Simulation summary

According to PBEsol, ordered PtSi0.75Ge0.25 (space group Pm, no. 6) (-1% uniaxial strain along [001]) has a mean atomic volume of 15.2 Å^3/atom. At the r2SCAN+rVV10 level, mercuric telluride (space group F-43m, no. 216) (-1% uniaxial strain along [111]) shows a mean atomic volume of 34.6 Å^3/atom. In the lab, unstrained HgTe (F-43m) shows a volume of 33.70 Å³/atom (diffraction). At the HSE06+D3(BJ) level, HgB2C8N8 (space group P-3m1, no. 164) shows a mean atomic volume of 16.5 Å^3/atom. At the PET-OMat-S (machine-learned potential) level, Mg2Ir2P (space group P4/mbm, no. 127) shows a mean atomic volume of 16.4 Å^3/atom. At the rVV10 level, HBr phase III (space group Cmc21) (at 1.5 GPa) shows a mean atomic volume of 19.0 Å^3/atom. When HBr (Cmc21) at ambient pressure is measured, the volume is 23.36 Å³/atom (diffraction). At the SevenNet-0 (machine-learned potential) level, Ag2CdSiO4 (space group I-42m, no. 121) shows a mean atomic volume of 14.8 Å^3/atom. At the optB88-vdW level, Ba2ZrNbO6 (space group Fm-3m, no. 225) (at 2 GPa) shows a mean atomic volume of 14.2 Å^3/atom. At the LDA level, molybdite (molybdenum(VI) oxide) shows a mean atomic volume of 11.9 Å^3/atom. In experiments on it, the volume is 12.69 Å³/atom (diffraction). At the HISS level, Co2In3 (space group P-3m1) (remark: doubtful) shows a mean atomic volume of 19.9 Å^3/atom. At the PBEsol level, marcasite FeS2 (space group Pnnm) (+0.75% biaxial strain in the (001) plane) shows a mean atomic volume of 13.2 Å^3/atom. In experiments on unstrained FeS2 (Pnnm), the volume is 13.61 Å³/atom (diffraction). At the LAK level, BaB2HfO6 (space group R-3, no. 148) shows a mean atomic volume of 13.1 Å^3/atom. Measurements on BaB2HfO6 (R3c) find a volume of 13.00 Å³/atom (295 K, diffraction). According to HSE06, cesium hexafluoroosmate(V) (space group R-3m, no. 166) has a mean atomic volume of 19.8 Å^3/atom.